Task: estimate the LDA result for monoclinic ordered Sn0.25Ge0.75S (space group Pm) (fixed SnGe3Se4 cell).
Answer: electron effective mass m* 0.33 m₀

Q: What does HSE06@PBE give for monoclinic Zr3SiO8 (space group C2/m)?
A: The calculated energy band gap is 4.32 eV.

Task: estimate the PBE+D3(BJ) result for Ti2SiTe6 (space group C2/m) (+2% biaxial strain in the (001) plane, other dimensions held).
Answer: density of states N(E) averaged over approximately EF ± 0.2 eV 0.466 states/eV per atom and average in-plane stress (tensile positive) 2.077 GPa

Task: estimate the r²SCAN+rVV10 result for rhombohedral Hf4CN3 (space group R-3m) (remark: doubtful: it includes the strain energy of another functional's geometry).
Answer: formation energy from the elements -1.89 eV/atom

Task: estimate the r2SCAN result for ZrWN2 (space group P-6m2) (at 4 GPa).
Answer: volume 10.9 Å³/atom

Task: estimate the r2SCAN result for SnMoS4 (space group P2/m).
Answer: density of states N(E) averaged over approximately EF ± 0.2 eV 0.381 states/eV per atom

Q: What does rev-vdW-DF2 give for monoclinic ordered GeS0.25Se0.25Te0.5 (space group Pm) (Pm ordering, 17% unlike pairs)?
A: The calculated energy band gap is 0.29 eV.

Q: What does rVV10 give for GeBi2S2Te2 (space group R3m)?
A: The volume is 29.0 Å³/atom.

Q: What does MACE-MPA-0+D3(BJ) (machine-learned potential) give for monoclinic ordered W0.75Mo0.25S0.5Se1.5 (space group Pm) (+1.5% strain applied along the [010] axis)?
A: The volume is 20.2 Å³/atom.

Q: What does PBE give for β-cristobalite SiO2 (space group I-42d) ((001) in-plane biaxial strain of +1%) (remark: without LO-TO splitting)?
A: The highest optical phonon frequency at Γ is 1108 cm⁻¹.
Experiment gives unstrained SiO2 (rutile (stishovite), P42/mnm) a highest zone-centre phonon of 967 cm⁻¹ (Raman scattering).

Task: estimate the PBEsol result for trigonal ordered In0.5Ga0.25Al0.25N (space group P3m1) (P3m1 ordering, 40% unlike pairs).
Answer: calculated energy band gap 0.50 eV

Q: What does revPBE give for a 2D sheet of LiSe4Br?
A: The work function φ is 5.16 eV.